Calculated properties

optB88-vdW predicts that HfGeSi4N8 in R3m has a directionally averaged hole effective mass (harmonic mean) of 0.689 m0.
MACE-MPA-0 (machine-learned potential) gives MnCoPd in P3m1 a lowest optical phonon frequency at Γ (imaginary shown as negative) of 48.63 cm^-1.
PET-OMat-S (machine-learned potential) gives Ti3PtSi4 in Pm a lowest optical phonon frequency at Γ (imaginary shown as negative) of 78.47 cm^-1.
GGA-PBEsol gives Ta7Fe6 in R-3m (+1.6% biaxial strain in the (0001) plane, other dimensions held) a D(E) averaged from about 0.4 eV below to about 0.4 eV above EF of 1.102 states/eV per atom, a spin polarization P close to the Fermi level of -12.72 %, a maximum spin magnetic moment on a single atom of 1.232 μ_B and a ⟨σ∥⟩ (tension positive) of 8.485 GPa.
Experiment gives unstrained NaO (P-62m) a volume of 12.40 Å³/atom (diffraction). MACE-MPA-0 (machine-learned potential) gives sodium peroxide in P-62m (-2.4% biaxial strain in the (11-20) plane) a volume per atom of 12.9 Å3/atom.
When FeB (FeB type, Pnma) is measured, the saturation moment per atom is 0.56 μB (bulk magnetic measurements). GGA-PBEsol gives iron monoboride in Cmcm a net spin moment of 0.66 μ_B/atom.
GFN1-xTB (tight binding) gives NbWS3Se in P3m1 (-2.4% biaxial strain in the (0001) plane) a volume per atom of 16.3 Å3/atom.
PET-OMat-S (machine-learned potential) predicts that Zr2Nb2CrC5 in R-3m has a c44 of 175.4 GPa, a Poisson's ratio (Voigt–Reuss–Hill average) of 0.227, a longitudinal wave speed cL in a polycrystal of 8.173 km/s, a speed of sound (shear waves, polycrystal) of 4.857 km/s and a Debye temperature derived from elastic moduli of 709.6 K.
GGA-PBE predicts that SnGe3Si2N8 in Pm (+1% biaxial strain in the (010) plane) has a d_max from Ge to its first coordination shell of 1.902 Å and an εzz (z normal to the (010) plane) of -0.390 %.
When Ag2BiO3 (orthorhombic Pnn2) is measured, the band gap is 1.25 eV (ceramic, spectroscopic ellipsometry). HSE03 predicts that Ag2BiO3 in Pc has a computed minimum direct band gap of 1.438 eV.
GGA-PBEsol predicts that AuNiO2 in P-4m2 (+3.6% uniaxial strain along [110]) has an average lateral strain of -1.472 %.
GLLB-SC predicts that SnSi2O6 in C2 (at 4 GPa) has a directionally averaged hole effective mass (harmonic mean) of 3.227 m0.